Simulation summary

Compound, Space group, Case, Method, Remark, Result, experiment
MgCd5S6, "Cm, no. 8", -, DFT-HSE06, -, volume 25.0 Å³ per atom, -
PbAs2O6, "P-31m, no. 162", using the CdAs2O6 cell parameters, DFT-PBEsol, -, mean distance to the nearest neighbour 1.889 Å; mean distance from the Pb site to its 6 nearest neighbours 2.379 Å, -
PdAuAgIn2, "P3m1, no. 156", -, DFT (LDA), -, formation energy -0.19 eV per atom, -
Ti3TaZn2, "P-3m1, no. 164", -, DFT-PBEsol, doubtful, phonon-limited resistivity at 300 K 91.0 μΩ cm, -
CrSiTe3, "R-3, no. 148", "ε = +2.4% along [1-100], all other strain components zero", DFT (LDA), -, magnetic moment 0.60 μB per atom, "unstrained CrSiTe3 (R-3): saturation moment per atom = 0.572 μB (single crystal, 2 K, SQUID magnetometry)"
Ti2Zn, P-62m, -, DFT-PBEsol, -, "density of states within about 0.2 eV of the Fermi level 1.383 states/eV per atom; Drude plasma energy (mean over directions) 2.728 eV; Drude plasma energy (in the basal plane) 2.900 eV; Drude plasma energy (along c) 2.346 eV; resistivity times mean free path, ρλ (mean over directions) 12.75 10⁻¹⁶ Ω m²; resistivity times mean free path, ρλ (in the basal plane) 11.62 10⁻¹⁶ Ω m²", -
Rb2AsF5, "I4mm, no. 107", -, DFT (LDA), -, volume 17.4 Å³ per atom, -
La2YSnN, P4/mmm, -, PET-OMAD-S (machine-learned potential), -, lowest optical phonon at the zone centre (negative if imaginary) 39.13 cm⁻¹, -
KSrI3, "Cmcm, no. 63", -, PET-MAD-S 1.6 (machine-learned potential), -, volume 43.7 Å³ per atom, -
BaAl2SiSe6, "P1, no. 1", +1.2% (010) biaxial strain, DFT-PBEsol, -, calculated smallest direct gap 2.368 eV, -
BaCuPF, "P4/nmm, no. 129", -, DFT-r2SCAN, -, volume 19.3 Å³ per atom, -
SrCaIr4Ge4, "Cmmm, no. 65", +1% (001) biaxial strain, DFT-PBEsol, -, "density of states within about 0.2 eV of the Fermi level 0.274 states/eV per atom; energy relative to the unstrained cell 2.821 meV/atom; mean in-plane stress, positive in tension 2.468 GPa", -
WMoO6, "R3m, no. 160", [0001] axis strained uniaxially by +2%, DFT-PBEsol, without LO-TO splitting, highest zone-center phonon 1034 cm⁻¹, -
In4NPAs2, "R3m, no. 160", -, SevenNet-0 (machine-learned potential), -, bulk modulus 55 GPa, -
In2Ga6Se7S, "P3m1, no. 156", +1% (0001) biaxial strain, HSE06+D3(BJ), -, lowest optical phonon at the zone centre (negative if imaginary) 14.13 cm⁻¹, -
CsO, "Cmce, no. 64", "ε = +2.25% along [010], all other strain components zero", GAM, doubtful, mean electronic relative permittivity 3.215; long-wavelength refractive index (mean over directions) 1.793, -
Ru2GeSn, "P4/mmm, no. 123", -, DFT-HSE06, -, lowest optical phonon at the zone centre (negative if imaginary) 117.3 cm⁻¹, -
Ca2RhNiZn, "Imm2, no. 44", -, DFT-HSE06, -, density of states within about 0.2 eV of the Fermi level 0.321 states/eV per atom, -
Ba3P2O2Se6, "P-3m1, no. 164", "+1.5% (0001) biaxial strain, out-of-plane dimension fixed", DFT-PBEsol, -, lowest optical phonon at the zone centre (negative if imaginary) -39.60 cm⁻¹, -
Sn3Si2Ge2C3, "Cm, no. 8", -, MACE-MPA-0 (machine-learned potential), -, shear modulus (Hill average) 31.63 GPa; Young's modulus (Hill average) 84.03 GPa; highest zone-centre vibration of the computed cell 554.0 cm⁻¹; energy of mixing from Sn3Si4C3 and Sn3Ge4C3 in the Cm structure 26.72 meV/atom; Poisson's ratio (Hill average) 0.328; longitudinal speed of sound in a polycrystal 4.682 km/s, -
zinc-blende AlAs, F-43m, -, DFT-PBEsol, -, volume 23.0 Å³ per atom, volume = 22.67 Å³/atom (diffraction)
Ga4Te3Se3, "P1, no. 1", -, DFT-HSE06, -, density 5.120 g/cm³; mean distance to the nearest neighbour 2.456 Å; lattice constant a 7.041 Å; lattice constant b 7.057 Å; lattice constant c 7.064 Å; mean distance from Se to its 2 nearest neighbours 2.399 Å, -
Ba4Zn3HgAs4, "P1, no. 1", -, PBE0, -, calculated smallest direct gap 1.789 eV, -
Sc4Se3STe2, "C2, no. 5", -, PET-MAD-S 1.6 (machine-learned potential), without LO-TO splitting, highest zone-center phonon 291 cm⁻¹, -